First-principles data

ScTi2VO6 [R3], (11-23) surface by r2SCAN → E_surf 1.53 J/m2
PdAgF4 [C2/m] by r2SCAN → G 12 GPa, E 33 GPa
CsCl-type AlSc, temperature: 300 by r2SCAN (remark: without scattering by electrons; metallic, and in good metals electrons carry most of the heat; the lattice part leaves out scattering by electrons, so may be too high) → lattice thermal conductivity along the most conductive direction at 300 K (BTE, r2SCAN) 15.47 W/mK, κL (avg., isotopically pure, 300 K, r2SCAN-BTE) 15.47 W/mK, a-axis lattice thermal conductivity at 300 K (r2SCAN, phonon BTE) 15.47 W/mK, b-axis lattice thermal conductivity at 300 K from the Boltzmann transport equation with r2SCAN 15.47 W/mK, lattice thermal conductivity κL in the c direction at 300 K from the phonon BTE with the r2SCAN functional 15.47 W/mK
TiO2-II [Pbcn] by r2SCAN → EST (electron) 0.24 eV, self-trapped electron level depth 0.79 eV
PdY(001) [Pnma] by r2SCAN → E_vac − EF 3.18 eV
Al2NiGeO6(11-20) [P-3m1] by r2SCAN+U → E_surf 1.52 J/m2
CaMgTe2 [P-3m1] by r2SCAN+rVV10 → mean atomic volume 29.0 Å^3/atom
Sc2ZrN [P63/mmc] by r2SCAN → G 55 GPa, E 141 GPa
Ir4EuB4 [P42/n] by r2SCAN → E_f -0.58 eV/atom
MoGeSb(001) [P4/nmm] by PBEsol → E_surf 0.66 J/m2
In2MnI4(110) [I-42m] by r2SCAN+U+rVV10 → valence band maximum below the vacuum level 5.56 eV
Cu2InGaS4 [I-4] by r2SCAN+rVV10 → net spin moment 0.00 μB per atom
Al2BeMgSi2N6 [P1] by r2SCAN0 → calculated band gap Eg 7.24 eV
Cd2Pd5Y [I4/mmm] by r2SCAN → net spin moment 0.00 μB per atom
In2TlLiSe4 [R-3m] by r2SCAN+rVV10 → mean atomic volume 23.9 Å^3/atom
CuRhNi6 [Fm-3m] by r2SCAN → mean atomic volume 11.2 Å^3/atom
Ga3Cu2AgO6 [P-3m1] by DD-r2SCANH with spin-orbit coupling → calculated band gap Eg 2.19 eV
BiGeTe2 [P-3m1] by HSE06 with spin-orbit coupling → spin–orbit lowering of the HSE06 gap Eg 0.00 eV
hexagonal Pt3U by PBEsol (remark: the magnetic order is undecided) → net spin moment 0.32 μB per atom
V2BeO6 [C2] by r2SCAN+U → E_f -2.46 eV/atom
Bi2Te3-type In2Te3 [R-3m] by r2SCAN+rVV10 → bulk modulus 35 GPa
Li8Ba3Sr3Si4N12 [P2] by DD-r2SCANH with spin-orbit coupling → minimum direct energy gap less the fundamental gap with the dielectric-dependent hybrid DD-r²SCANH 0.07 eV
HfRh2Ge(112) [I4/mmm] by r2SCAN → E_vac − EF 4.12 eV
Cs9AsTe3 [Pm-3m] by r2SCAN+rVV10 → calculated band gap Eg 0.82 eV
Sc2Se3 [Fddd] by r2SCAN+rVV10 → G 37 GPa, E 90 GPa
Na3Cs6F2 [P4/mbm] by r2SCAN+rVV10 → mean atomic volume 50.8 Å^3/atom
CsBa6TiRu4O18 [P-3m1] by PBEsol (remark: the magnetic order is undecided) → maximum local magnetic moment 0.94 μ_B, magnetic polarization J 0.00 T, spin polarization ratio at the Fermi energy (absolute value) 0.00 %
rock-salt SrO by HSE06 → mean atomic volume 17.1 Å^3/atom [experiment: volume 17.18 Å³/atom (diffraction)]
AlMgLuSiO6 [Pc] by r2SCAN → net spin moment 0.00 μB per atom
W8Ti2CsSi20N40 [Pm] by r2SCAN → E_f -1.14 eV/atom
Ti3MgN4(201) [Cmmm] by RPBE → E_ads(C) from RPBE 3.75 eV
ZrHfBa2O6 [Fm-3m] by r2SCAN (remark: without LO-TO splitting) → highest phonon wavenumber at q = 0 (without LO–TO splitting) 808 1/cm